trigonal YScAlN₃ (#156), (11-20) slab, 8.0 Å thick film by r²SCAN (remark: doubtful: it includes the strain energy of another functional's geometry) → surface energy 2.26 J/m2
LiCoF4 (P21/c), (010) surface, 4.8 Å film by WC (remark: not the ground state; doubtful: it includes the strain energy of another functional's geometry) → surface energy 0.44 J/m2
rhombohedral WSTe (#160), two-dimensional (2D) nanosheet, layer count 1 by DFT-LDA (remark: doubtful) → electron affinity (EA) 4.70 eV
SrMg2Bi2 (P-3m1), (11-20) surface, 9.7 Å film by PET-OMAD-S (machine-learned potential) → surface energy 0.55 J/m2
rhombohedral GeSb₂Se₂Te₂ (#160), two-dimensional (2D) nanosheet, layer count 1 by rev-vdW-DF2 → E_f -0.13 eV per atom
rock-salt NaF (Fm-3m) by GGA-PBEsol → lattice constant a 4.628 Å, ρ_calc 2.813 g cm⁻³, average distance from each atom to its closest neighbor 2.314 Å, mean bond length at the Na site for 6-fold coordination 2.314 Å; vs experimental value: a = 4.62 Å (298 K, x-ray diffraction), density 2.79 g/cm³ (cubic, single crystal, 298 K)
rhombohedral ordered Mg₀.₇₅Zn₀.₂₅O (#166), (11-20) slab, 7.6 Å thick film by HSE06+D3(BJ)-ATM → calculated bandgap 2.74 eV
Cu, (001) surface slab, t ≈ 14 Å, outermost Cu atoms replaced with Co by GGA-PBEsol (remark: doubtful) → density of electronic states g(E) within roughly 0.2 eV on either side of the Fermi level 0.756 states/eV per atom
rhombohedral GeCr₂SiTe₆ (#146) by LDA+U → calculated bandgap 0.00 eV
cubic Be₄NiSi (#216), neutral vacancy on the nickel sublattice, simulation box of 24 atoms by GGA-PBEsol → density of electronic states g(E) within roughly 0.4 eV on either side of the Fermi level 0.229 states/eV per atom
bcc Ra by r²SCAN → density of electronic states g(E) within roughly 0.2 eV on either side of the Fermi level 1.129 states/eV per atom, average band velocity magnitude at E_F 4.003 10⁵ m/s
Al2NP (R-3m), S substituting for P, 1 in 7 by r²SCAN → density of electronic states g(E) within roughly 0.4 eV on either side of the Fermi level 0.152 states/eV per atom
alpha-Th, (110) slab, 7.0 Å thick film by GGA-PBEsol → calculated bandgap 0.00 eV; vs experimental value: bulk Th (Fm-3m): band gap 0 eV (a metal, no gap)
ZnSe (P4/nmm), sheet, 4 layers by DFT-LDA → E_vac − E_VBM 5.87 eV; vs experimental value: ZnSe (F-43m): ionisation energy 6.82 eV (vacuum-cleaved surface)
triclinic Mg₂ZnCdCl₈ (#2) by WC → calculated bandgap 4.01 eV
tetragonal YTi₂Ga₄ (#139), aluminum substituting for gallium, substitution level 1/16 by PET-MAD-S 1.6 (machine-learned potential) → energy of substitution 0.19 eV
Mg3SSeTe (Imm2), (100) surface, 6.4 Å film by PBE+D3(BJ) → calculated smallest valence-to-conduction band gap at the same k-point 2.236 eV
monoclinic ZnSnO₃ (#12) by rigid-ion Morse (force field) → bulk modulus B_0 143 GPa
rhombohedral MgCd₃ZnTe₅ (#160) by GGA-PBEsol (remark: without LO-TO splitting) → highest phonon wavenumber at q = 0 (without LO–TO splitting) 268 1/cm
Al3NP2 (P3m1), neutral Li interstitial, 24-atom cell, from the pure elements by MS2 (remark: doubtful: it includes the strain energy of another functional's geometry) → formation energy 0.06 eV
orthorhombic PtAgCu₂ (#25), (110) slab, 4.4 Å thick film by EAM (force field) (remark: doubtful) → surface energy 1.56 J/m2
skippenite (Bi2Se2Te) (R-3m), sheet, 1 layer by PET-MAD-S 1.6+D3(BJ) (machine-learned potential) → E_f -0.30 eV per atom
zinc-blende CdTe (F-43m) by MACE-MPA-0 (machine-learned potential) → G_H 11.81 GPa, Hill-averaged Young's modulus 31.65 GPa, elastic constant C11 41.64 GPa, elastic constant C12 28.63 GPa, elastic constant C44 17.60 GPa, polycrystalline Poisson's ratio ν (Hill average) 0.340; vs experimental value: shear modulus 14.2 GPa, Young's modulus 37 GPa (zincblende), C11 53.5 GPa (300 K), C12 37.4 GPa (single crystal, 300 K), C44 20.61 GPa (zinc blende, 77 K), Poisson's ratio 0.4
Si, (111) slab, d_slab = 9.4 Å, hydrogen termination by HSE → E_vac − E_VBM 5.23 eV